DFT results

Calculations on Ti2Te (space group P63/mmc) with rev-vdW-DF2 yield a lowest optical phonon at the zone centre (negative if imaginary) of 78.16 cm⁻¹.
With HSE, we obtain for MgYScPt2 (space group I-4m2) (+0.5% biaxial strain in the (001) plane) a lowest optical phonon at the zone centre (negative if imaginary) of 58.08 cm⁻¹.
Calculations on Sr2Zn3 (space group Immm) with HSE yield a calculated band gap of 0.00 eV.
Calculations on ordered Mo0.25W0.75O3 (space group Pm) with HISS yield a volume of 13.7 Å³ per atom.
With rev-vdW-DF2, we obtain for Zr2AuCu (space group Cmmm) a density of states within about 0.2 eV of the Fermi level of 0.995 states/eV per atom and a mean Fermi velocity of 4.863 10⁵ m/s.
Calculations on ordered Mg0.25Cd0.75Se0.5Te0.5 (space group Cmm2) with LDA yield a volume of 29.4 Å³ per atom.
Calculations on SnZrSi2O7 (space group C2) with HSE06+BSE yield a refractive index at 589 nm with excitons of 2.175.
Calculations on inverse Heusler Mn2NiGa (space group F-43m) with r²SCAN yield a calculated band gap of 0.00 eV.
With HSE, we obtain for ordered Ba0.5Sr0.5SeO4 (space group R-3) a bulk modulus of 40 GPa.
As measured, GeO2 (P42/mnm) has a volume of 9.23 Å³/atom (diffraction). Calculations on rutile GeO2 (space group P42/mnm) with HSE yield a volume of 9.3 Å³ per atom.
With PET-OMat-S (machine-learned potential), we obtain for CaAg3Ga (space group I4mm) a formation energy of -0.23 eV per atom.
In the lab, SrCuO2 (Cmcm) shows a highest zone-centre phonon of 580 cm⁻¹ (single crystal, polarized far-infrared reflectivity fit). With PBEsol+D4, we obtain for tetragonal SrCuO2 (remark: without LO-TO splitting) a highest zone-center phonon frequency of 529 cm⁻¹.
With GGA-PBEsol, we obtain for In2B5Sb7 (space group R3m) a formation energy of 0.35 eV per atom.
With HSE, we obtain for cubic boron nitride (+3.6% uniaxial strain along [001]) a lowest optical phonon at the zone centre (negative if imaginary) of 1030 cm⁻¹.
With evGW0@r²SCAN, we obtain for ordered Sc0.5In0.25Al0.25N (space group C2/m) a calculated band gap of 2.95 eV.
With r²SCAN, we obtain for ZrVCo (space group Imma) a density of 7.471 g/cm³, a mean distance to the nearest neighbour of 2.617 Å, a lattice constant a of 4.882 Å, a lattice constant b of 5.194 Å, a lattice constant c of 7.051 Å and a mean distance from V to its 15 nearest neighbours of 3.036 Å.
With GGA-PBEsol, we obtain for K2PdO2 (space group Immm) a volume of 15.8 Å³ per atom.
With HSE, we obtain for InAl3N2As2 (space group Cm) a formation energy of -0.38 eV per atom.
In the lab, Ca3NSb (Pm-3m) at ambient pressure shows a volume of 22.87 Å³/atom (diffraction). Calculations on Ca3NSb (space group Pm-3m) (at 3 GPa) with AM05 yield a volume of 21.4 Å³ per atom.
Calculations on L12 PdCu3 with LDA (remark: without LO-TO splitting) yield a highest zone-center phonon frequency of 261 cm⁻¹.
Calculations on BaRhSbO6 (space group P312) with SevenNet-0+D3(BJ) (machine-learned potential) yield a bulk modulus of 85 GPa.
Calculations on In2Se5 (space group I4/m) with MS-PBEl yield a calculated band gap of 1.71 eV.
With r²SCAN, we obtain for TiIrRhPt (space group Pmmm) (+1.5% uniaxial strain along [100]) a volume of 14.4 Å³ per atom.
With HSE, we obtain for LiVOsSi (space group F-43m) a calculated band gap of 0.95 eV.